When rhombohedral SbBN₂ (R3m) (-1.6% biaxial strain parallel to (0001)) is calculated with PET-OMAD-S (machine-learned potential), the volume is 10.3 Å³/atom.
We ran DFT-PBEsol on tetragonal BaPbHf₂O₆ (P4/mmm) and found that its volume is 14.1 Å³/atom.
When rhombohedral SnPbSi₆ (R3m) is calculated with GFN1-xTB (tight binding), the volume is 24.6 Å³/atom.
We ran DFT-PBE on trigonal TiCu (P3m1) and found that its volume is 14.7 Å³/atom. Measurements on TiCu (P4/mmm) find a volume of 14.08 Å³/atom (diffraction).